First-principles data

Sn2GeSeTe2 in P3m1, -1% biaxial strain in the (0001) plane | GGA-PBEsol | volume 28 Å³/atom
Y3ScO6 in R-3, #148 | GGA-PBEsol | volume 14 Å³/atom
BaSrCa4P2Bi2 in P4mm, #99, P4mm order with 0% unlike pairs | r²SCAN | volume 37 Å³/atom
Ru3RhPt2 in P3m1 | r²SCAN | volume 14 Å³/atom
Mn4GaC2As in P-6m2, #187, no spin | TM (remark: doubtful: the cell isn't fully relaxed) | volume 11 Å³/atom
La2Pd4GaAl3 in P-4m2, #115, -3.6% uniaxial strain along [001] | GGA-PBEsol | volume 19 Å³/atom
Hf4Zr2FeAs2 in Amm2, -3% uniaxial strain along [010] | HSE12 | volume 19 Å³/atom
Co2Ru2NiAg in Amm2 | GGA-PBEsol | volume 12 Å³/atom
Zr4TiN5 in R-3m, #166 | rMS-RPBEl | volume 12 Å³/atom
lead metastannate in R-3, #148 | r²SCAN | volume 17 Å³/atom; vs expt.: PbSnO3 (Fd-3m): volume = 15.39 Å³/atom (diffraction)
G-phase MnAl12, -0.75% uniaxial strain along [111] | GGA-PBEsol | volume 16 Å³/atom
HfZr5C3N3 in Cm, #8, -1.2% biaxial strain in the (001) plane | r²SCAN | volume 12 Å³/atom
PuAl3 in Pm-3m, +4.5% biaxial strain in the (001) plane | rVV10 | volume 21 Å³/atom
GaBiSe4 in Cmmm | SCAN+rVV10 (remark: doubtful: it relaxed to a cell whose proportions differ from the given one's by over 8%) | volume 27 Å³/atom
Mg2HgZnSeTe3 in Amm2, #38 | GGA-PBEsol | volume 30 Å³/atom
Cu3In2Sn3 in R-3m | MACE-MPA-0 (machine-learned potential) | volume 22 Å³/atom
YLuK2F8 in P4/mmm, #123 | SevenNet-0 (machine-learned potential) | volume 15 Å³/atom
ZrTaV4 in Cm | HSE | volume 16 Å³/atom
Mn2RuSn in F-43m, spins parallel | GGA-PBEsol | volume 15 Å³/atom
In2SnGeGa2Te6 in Amm2, #38 | r²SCAN | volume 29 Å³/atom
IrPd2AgO6 in R3, #146 | GGA-PBEsol | volume 12 Å³/atom
LaF3 in P63/mmc | PET-MAD-S 1.6 (machine-learned potential) | volume 14 Å³/atom; vs expt.: volume = 13.70 Å³/atom (diffraction)
In4B3P7 in Imm2, #44 | PET-OMat-S (machine-learned potential) | volume 19 Å³/atom
C2H4N2Se2 in P2_1/c, #14 | HSE06+D3 | volume 14 Å³/atom